DFT results

Crystal, Symmetry, System, Method, Remark, Result, measured
KCo2In9, P6/mmm, at 2 GPa, vdW-DF, -, mean atomic volume 25.0 Å3/atom, "KCo2In9 (P6/mmm) at ambient pressure: volume 23.63 Å³/atom (293 K, diffraction)"
tetragonal Pb2HfTiO6, P4mm, uniaxial strain ε = -1% along [001], DFT (PBEsol), -, mean atomic volume 13.2 Å3/atom, -
hexagonal SiO2 (silica), P6_222, "[0001] axis strained by -2.25%, remaining dimensions unchanged", DFT (PBE), doubtful, elastic strain energy 4.313 meV per atom, -
trigonal LuCuSbI, P3m1, -, PET-OMat-S+D3(BJ) (machine-learned potential), -, c11 39.05 GPa; c12 36.39 GPa; c13 27.37 GPa; c33 46.96 GPa; c44 -7.64 GPa, -
PdSeS, Pca21, +1.6% biaxial strain in the (001) plane, rev-vdW-DF2, -, lattice strain Δd/d0 of the (001) planes -5.194 %, -
Ba2LaRuO6, P-1, -, WC, -, highest spin moment of any atom 1.861 Bohr magnetons, "ordered moment 1.96 μB (powder, for Ru, neutron diffraction)"
Ga2Al3P3As2, Cm, -1.5% biaxial strain in the (100) plane, DFT (PBE), -, electron band mass 0.35 mₑ, -
monoclinic WReSe4, Pm, -, PBE+D3(BJ), -, mean atomic volume 20.2 Å3/atom, -